1. Ga2Cu3Ni in #164: OFR2 ΔHf 0.06 eV/atom
2. Ag3Ni5 in #65, lattice parameters set to Pd5Ag3 values: WC (remark: doubtful) near-Fermi-level density of states (DOS, window half-width ≈ 0.2 eV) 1.660 states/eV per atom
3. Ga2MgSe4 in #111: PBEsol+D3(BJ)-ATM bulk modulus K 44 GPa
4. MoCu5 in Cmmm: EAM (force field) (remark: doubtful: it relaxed to a cell whose proportions differ from the given one's by over 8%) lowest optical-branch frequency at the BZ center (negative for an imaginary mode) 39.99 cm^-1
5. W3Ge in #223, lattice parameters set to Cr3Ge values: r²SCAN lowest optical-branch frequency at the BZ center (negative for an imaginary mode) 158.7 cm^-1
6. L12 TiAl3 in Pm-3m, +1% biaxial strain in the (001) plane, other dimensions held: PET-MAD-S 1.6 (machine-learned potential) elastic strain energy 2.056 meV/atom, average in-plane stress (σxx + σyy)/2 (tensile > 0) 2.127 GPa
7. Si3GeC6 in Cm: GGA-PBEsol lowest optical-branch frequency at the BZ center (negative for an imaginary mode) 160.9 cm^-1
8. half-Heusler PdScSb in #216: PET-OMat-S (machine-learned potential) volume per atom 21.6 Å^3/atom
9. YNa2SbS4 in #10: HSE theoretical minimum vertical band gap 2.290 eV
10. Be3Mg3S5Te in P3m1: HSE ΔHf -1.14 eV/atom
11. Pb5S2Se3 in #139, (001) in-plane biaxial strain of +1.5%: HSE theoretical minimum vertical band gap 0.866 eV, elastic strain energy 5.254 meV/atom, average in-plane stress (σxx + σyy)/2 (tensile > 0) 1.901 GPa
12. GaTiSi in #63, at 3 gigapascals: HSE (remark: without LO-TO splitting) top zone-centre optical mode 414 cm^-1
13. Mo4TiNb in #156: r²SCAN isotropically averaged Drude plasma energy 6.132 eV, free-carrier plasma energy in the ab plane 6.300 eV, ωp ∥ c 5.780 eV, direction-averaged resistivity scaling figure of merit (ρ0λ) 8.632 10⁻¹⁶ Ω m², ρ0λ within the basal plane 8.111 10⁻¹⁶ Ω m², ρ × λ parallel to the c axis 9.906 10⁻¹⁶ Ω m²
14. Sn3Se4Te2 in #156: r²SCAN+D3(BJ) (remark: without LO-TO splitting) top zone-centre optical mode 243 cm^-1
15. CdNaRbSe2 in #119: GGA-PBEsol (remark: doubtful) mean high-frequency relative permittivity 5.492, Tr(κL)/3 at 300 K 0.717 W m-1 K-1, phonon thermal conductivity perpendicular to the c-axis at 300 K 0.868 W m-1 K-1, lattice thermal conductivity in the c direction at 300 K 0.414 W m-1 K-1, direction-averaged lattice contribution to the thermal conductivity at 300 K with every element isotopically pure 0.720 W m-1 K-1, orientationally averaged refractive index in the long-wavelength limit 2.344
16. SrKAs in #216: DFT-LDA bulk modulus K 30 GPa
17. PbHgCu2Se4 in #121: PET-OMat-S (machine-learned potential) C44 23.36 GPa, polycrystalline Poisson's ratio ν (Hill average) 0.351, longitudinal acoustic velocity (polycrystalline average) 3.267 km/s, S-wave velocity of the polycrystalline material 1.564 km/s, Debye temperature ΘD from the average sound velocity 176.0 K
18. ZnNb5 in #189, lattice parameters set to Zr5Zn values: r²SCAN near-Fermi-level density of states (DOS, window half-width ≈ 0.2 eV) 1.321 states/eV per atom, isotropically averaged Drude plasma energy 3.242 eV, free-carrier plasma energy in the ab plane 3.174 eV, ωp ∥ c 3.372 eV, direction-averaged resistivity scaling figure of merit (ρ0λ) 12.84 10⁻¹⁶ Ω m², ρ0λ within the basal plane 14.08 10⁻¹⁶ Ω m²
19. Al2Cu2NiRhTa2 in #115, lattice parameters set to Hf2RhNiCu2Al2 values: HSE theoretical band gap 0.00 eV
20. Al2ZnAgBa in #44: BEEF-vdW near-Fermi-level density of states (DOS, window half-width ≈ 0.2 eV) 0.620 states/eV per atom
21. Ga2Cu2MgSr in #164: PET-OMAD-S (machine-learned potential) ΔHf -0.30 eV/atom
22. Au2RhSc in #123, -1.5% [110] uniaxial strain: AM05 volume per atom 16.1 Å^3/atom
23. KNi2Se2 in I4/mmm, at 4 GPa: r²SCAN volume per atom 18.5 Å^3/atom [expt.: KNi2Se2 (I4/mmm) at ambient pressure: volume 20.49 Å³/atom (diffraction)]
24. Ga3Sc2N5 in #44, lattice parameters set to Sc2Al3N5 values: GGA-PBEsol static k value 11.3